Simulation summary

formula  symmetry  case  method  remark  result  observed
HgAg2GeSe2Te2  Fmm2  -  r2SCAN  without LO-TO splitting  highest optical phonon frequency at Γ 241 cm⁻¹  -
Hg3SnMg2Se3Te3  Cm  at the lattice parameters of Mg2ZnHg3Se3Te3  r2SCAN  without LO-TO splitting  highest optical phonon frequency at Γ 309 cm⁻¹  -
Sc4P3S  Cmmm  -  r²SCAN+SOC  -  formation energy per atom -1.88 eV per atom  -
cesium silver indium chloride double perovskite  -  at the lattice parameters of Cs2AgBiCl6  HSE06@PBE  -  calculated min. direct gap 2.387 eV  -
CsLiMgS2  C2/m  -  HISS  -  calculated band gap 4.78 eV  -
LaSeF (lanthanum fluoride selenide)  P-6m2  -  LDA  doubtful  relative permittivity ε_r (electronic contribution, averaged over directions) 6.749; n_avg (long-wavelength limit, mean over directions) 2.598  -
ordered Si0.4375Ge0.5625  P3m1  ε_[0001] = +0.8%, uniaxial  HSE06  -  V/N 21.7 A^3/atom  -
BiGa2Co4Nb4Sb  I-4  -  HSEsol  -  lowest zone-centre optic mode frequency (negative when imaginary) 97.51 cm⁻¹  -
SnRu3Sc2  Cmmm  -  r²SCAN+SOC  -  formation energy per atom -0.54 eV per atom  -
Al4HfTiO10  Amm2  -  DD-r²SCANH  -  calculated band gap 6.27 eV  -
MgZrRhIn  F-43m  -  r²SCAN-L  -  V/N 18.8 A^3/atom  -
ordered Ba0.5Sr0.5W0.5Mo0.5O4  I-4  -  HSE06  -  lowest zone-centre optic mode frequency (negative when imaginary) 79.71 cm⁻¹  -
ScAgSiSn  Pmmm  -  PET-OMat-S (machine-learned potential)  -  V/N 19.5 A^3/atom  -
Y2C3N6  C2/m  under biaxial strain of -1.5% in the (001) plane  PBEsol  -  V/N 12.2 A^3/atom  -
Nb3B4  Immm  -2.4% biaxial strain in the (100) plane  r2SCAN  -  mean density of states in a window of roughly ±0.2 eV centred on E_F 0.261 states/eV per atom; total energy per atom referenced to zero strain 25.23 meV/atom; mean biaxial stress (tension positive) -16.80 GPa  -
ScYLi2S4  P2/m  -  r2SCAN  -  relative permittivity ε_r (electronic contribution, averaged over directions) 5.723; n_avg (long-wavelength limit, mean over directions) 2.392  -
Cd3BeTe4  P-43m  -  PBEsol  -  V/N 30.7 A^3/atom  -
AlNbO4  I-4m2  -  MS2  -  calculated min. direct gap 2.216 eV  -
LuH2O2Cl  P2_1/m  -  PBEsol  -  V/N 11.2 A^3/atom  volume = 11.46 Å³/atom (140 K, diffraction)
RhTa  P4/nmm  -  r2SCAN  -  D_calc 14.66 g/cm3; average nearest-neighbor distance ⟨d_NN⟩ 2.620 Å; cell parameter a 3.266 Å; unit-cell parameter c 6.029 Å; ⟨d⟩ from the Rh site to its 14 NNs 2.936 Å  -
PdPbS4  C2/m  -  HSE06+D3(BJ)  -  calculated min. direct gap 1.109 eV  -
InYSe3  R3c  -  PBEsol  -  formation energy per atom -1.13 eV per atom  -
BaSbBiO6  P312  -  r²SCAN0+SOC  -  calculated band gap 4.64 eV  -
NiRhSi4  R-3m  -  r2SCAN  -  elastic stiffness c33 273.5 GPa; elastic stiffness c44 49.70 GPa; Poisson's ratio ν_H in the Hill approximation 0.368; polycrystalline longitudinal sound velocity 6.621 km s⁻¹; shear sound speed (polycrystalline) 3.028 km s⁻¹; Debye temperature Θ_D from the average sound velocity 421.8 K  -